DFT-LDA gives Cu2Ni (P-62m, #189) a mean density of states in a window of roughly ±0.2 eV centred on EF of 0.635 states/eV per atom.

PET-OMAD-S (machine-learned potential) gives BaPbHf2O6 (Imm2) a volume of 14.2 Å3/atom.

MACE-MPA-0 (machine-learned potential) gives GaSc4B3O12 (P-1, #2) a lowest zone-centre optic mode frequency (negative when imaginary) of -70.18 cm⁻¹.

DFT (PBEsol) gives Ba4SbTe2I (I4/mmm, #139) a hole effective mass (harmonic mean over directions) of 0.337 m_e, a shear modulus (VRH average) of 15.87 GPa, an aggregate Young's modulus Y (VRH) of 40.18 GPa, a C11 of 74.55 GPa and a C12 of 7.49 GPa.

DFT (r2SCAN) gives Ni2La2Ca4SrBa (I4/mmm, #139) a mean density of states in a window of roughly ±0.4 eV centred on EF of 0.875 states/eV per atom, an ω_max(Γ) of the simulation cell of 183.7 cm⁻¹ and an E_mix (ref. SrCa2LaNi and BaCa2LaNi, both P4/mmm) of 0.223 meV/atom.

DFT (r2SCAN) gives CaWO4 (I41/a) (at 12 GPa) (remark: without LO-TO splitting) an ω_max(Γ) of 951 cm⁻¹. Measurements on CaWO4 (I41/a) at ambient pressure find a highest zone-centre phonon of 911 cm⁻¹ (room-temperature Raman scattering).

BLYP predicts that cubic antiperovskite Ca3GeO (Pm-3m, #221) (at 2 gigapascals) has a volume of 21.2 Å3/atom. Experiment gives Ca3GeO (Pm-3m) at ambient pressure a volume of 21.14 Å³/atom (diffraction).

PET-OMat-S (machine-learned potential) gives InSc2YN4 (Pmmm, #47) a ΔEf of -1.30 eV/atom.

HSE12s predicts that NiHf2 (I4/mcm, #140) has a lowest zone-centre optic mode frequency (negative when imaginary) of 95.98 cm⁻¹.

BLYP predicts that B19 TiPt (Pmma) has a lowest zone-centre optic mode frequency (negative when imaginary) of 49.04 cm⁻¹.

SevenNet-l3i5 (machine-learned potential) predicts that Ti2LaSi2N (I4/mmm, #139) has a ΔEf of -0.74 eV/atom.

rev-vdW-DF2 predicts that Ca4Sr2TeS5 (C2, #5) has a hole effective mass (harmonic mean over directions) of 0.511 m_e.

r²SCAN0 gives AlSc5N6 (P2/m, #10) a calculated energy band gap of 2.13 eV.

hybrid DFT (HSE06) gives Cs2CaZn2Se3S (Cm) (on the lattice of Cs2SrZn2Se3S) an average nearest-neighbor distance of 2.779 Å and an average of the 10 shortest interatomic distances from the Ca site of 3.263 Å.

PET-OMAD-S (machine-learned potential) predicts that CsScSSe (R3m) has a volume of 26.4 Å3/atom.

HISS predicts that In2Ag2MgBa (P-3m1, #164) (remark: without LO-TO splitting) has an ω_max(Γ) of 182 cm⁻¹.